With DFT (r2SCAN), we obtain for SrMo2Si2C (P4/mmm) a lattice parameter along the a axis of 4.213 angstrom, a c-axis lattice parameter of 5.594 angstrom, a ρ of 5.814 g/cc, an average nearest-neighbor distance ⟨dNN⟩ of 2.362 angstrom and an average distance d_avg from Si to the 5 nearest atoms of 2.590 angstrom.
Calculations on Pd2ZrO6 (P-31m, #162) (+1% axial strain in the [1-100] direction) with SevenNet-l3i5 (machine-learned potential) yield a total energy per atom referenced to zero strain of 0.679 meV per atom and a uniaxial stress σ (positive in tension) of 1.853 GPa.
Calculations on Au2Al2SSe3 (C2) with MACE-MPA-0 (machine-learned potential) yield a volume of 24.5 Å^3/atom.
Calculations on SrBaS2O6 (R-3, #148) with HISS yield an average electron effective mass of 1.53 mₑ.
Calculations on CuAuCa (Imm2, #44) with PET-OMAD-S (machine-learned potential) (remark: without LO-TO splitting) yield a highest optical phonon frequency at Γ of 207 cm-1.
With DFT (r2SCAN), we obtain for Bi3Al2Ga3Sb2 (C2, #5) ((001)-plane biaxial strain: +2.4%) a total energy per atom referenced to zero strain of 9.221 meV per atom and an average in-plane normal stress (+ tensile, − compressive) of 1.980 GPa.
With HISS+SOC, we obtain for TaW3 (Ama2, #40) a computed band gap of 0.00 eV.
Calculations on ZrHf2CN2 (I4/mmm, #139) with DFT (PBEsol) (remark: without LO-TO splitting) yield a highest optical phonon frequency at Γ of 588 cm-1.
Calculations on YLiS2 (P-3m1, #164) with SCAN0 yield a computed min. direct gap of 4.577 eV.
Calculations on TiS3 (Cmcm) (+1.5% biaxial strain in the (010) plane, other dimensions held) with DFT (LDA) yield a lowest optical-branch frequency at the BZ center (negative for an imaginary mode) of 63.64 cm-1.
With r2SCANh, we obtain for Ge2Si (P-3m1, #164) ((0001)-plane biaxial strain: -1.5%) a computed band gap of 0.95 eV.
With DFT (r2SCAN), we obtain for Al3Cu2CoCa3Sr3 (Cm, #8) an electronic DOS in a window of about ±0.4 eV centered on the Fermi energy of 0.839 states/eV per atom, a highest zone-center phonon frequency of the computed cell of 303.8 cm-1 and a ΔH_mix relative to SrCaCuAl (R3m) and SrCaCoAl (R3m) of -0.353 meV per atom.
Calculations on ScCuGeS4 (I-4, #82) with DFT (r2SCAN) yield a volume of 22.7 Å^3/atom.
Calculations on tellurobismuthite (bismuth telluride) (+3% axial strain along [11-20] at fixed cross-section) with rVV10 yield a lowest optical-branch frequency at the BZ center (negative for an imaginary mode) of 34.65 cm-1.
Calculations on ZnAgIn2 (P4mm, #99) with DFT (r2SCAN) yield an electronic DOS in a window of about ±0.2 eV centered on the Fermi energy of 0.353 states/eV per atom, an orientationally averaged unscreened plasma frequency of 9.026 eV, an ωp (basal plane) of 9.581 eV, a c-axis Drude plasma frequency of 7.798 eV, a directionally averaged resistivity–mean free path product of 8.598 10⁻¹⁶ Ω m² and a bulk resistivity × MFP, basal plane of 7.728 10⁻¹⁶ Ω m².
Calculations on PtK2O2 (Cmc21, #36) with DFT (r2SCAN) (remark: without LO-TO splitting) yield a highest optical phonon frequency at Γ of 546 cm-1.
Calculations on ordered Mg0.6Zn0.4O (R-3m, #166) ((0001)-plane biaxial strain: -0.8%) with PET-OMAD-S (machine-learned potential) yield a total energy per atom referenced to zero strain of 1.501 meV per atom and an average in-plane normal stress (+ tensile, − compressive) of -3.187 GPa.
Calculations on Zn4LuMg2 (I4/mmm, #139) with HSEsol+SOC yield an electronic DOS in a window of about ±0.2 eV centered on the Fermi energy of 0.294 states/eV per atom.
With DFT (r2SCAN), we obtain for Ca2MgS3 (Immm, #71) a volume of 21.3 Å^3/atom.
With SevenNet-0 (machine-learned potential), we obtain for Ag2Sc2Ba2S4TeSe (Amm2, #38) a ΔEf of -1.41 eV/atom.
With r2SCAN+rVV10, we obtain for Mo3S4Se2 (P3m1, #156) (with the lattice vectors of Zr3S4Se2) (remark: doubtful: two programs disagree under rVV10) a magnetic moment per atom of 0.67 μB per atom.
Calculations on CuCNSe (R3m, #160) with DFT (r2SCAN) yield a ΔEf of 0.21 eV/atom.
Calculations on Li5LaF8 (I-4m2, #119) with SevenNet-l3i5 (machine-learned potential) (remark: without LO-TO splitting) yield a highest optical phonon frequency at Γ of 520 cm-1.
With DFT (r2SCAN), we obtain for Sr5BaSi2O10 (Fmm2, #42) ((001)-plane biaxial strain: -1.2%) a lattice parameter along the a axis of 9.707 angstrom, a length of lattice vector b of 10.72 angstrom, a c-axis lattice parameter of 10.06 angstrom, a ρ of 5.020 g/cc, an average nearest-neighbor distance ⟨dNN⟩ of 2.031 angstrom and a min. Si–1NN distance of 1.625 angstrom.
Calculations on ZnCu2I4 (I-42m, #121) with DD-PBE0 yield a computed min. direct gap of 3.347 eV. As measured, ZnCu2I4 (I-42m) has a band gap of 3.1 eV (film, optical absorption).
Calculations on Sr2BaH3O3Br3 (R3, #146) with TASK yield a mh* (harmonic average over directions) of 1.432 mₑ.
Calculations on C2Cl4S2 (P21/c) (at 3 GPa) with DFT (LDA) yield a computed min. direct gap of 2.612 eV.
Calculations on Sc3HfNb2P6 (C2/m) with PET-OMAD-S (machine-learned potential) yield a B0 of 128 GPa.
With DFT (LDA), we obtain for AgCuZrMg (F-43m, #216) a ΔEf of -0.17 eV/atom.
Calculations on ZnNi2Y (R-3m, #166) with BLYP yield an electronic DOS in a window of about ±0.2 eV centered on the Fermi energy of 0.604 states/eV per atom and a Fermi velocity averaged over the Fermi surface of 3.992 10⁵ m/s.
Calculations on stishovite (SiO2) (P42/mnm) (-3% uniaxial strain along [100]) with DFT (r2SCAN) yield a lowest optical-branch frequency at the BZ center (negative for an imaginary mode) of 243.7 cm-1, an orientation-averaged phonon thermal conductivity at 300 K of 99.64 W/mK, a κL perpendicular to c at 300 K of 82.09 W/mK, a κL,c(300 K) of 134.8 W/mK and a κl,avg (300 K, no isotope scattering) of 102.3 W/mK. In experiments on unstrained SiO2 (P42/mnm), the thermal conductivity is 80 W/(m K) (single crystal, 295 K, time-domain thermoreflectance).
With DFT (r2SCAN), we obtain for Co2ZrHfAs2 (P-4m2, #115) a ΔEf of -0.87 eV/atom.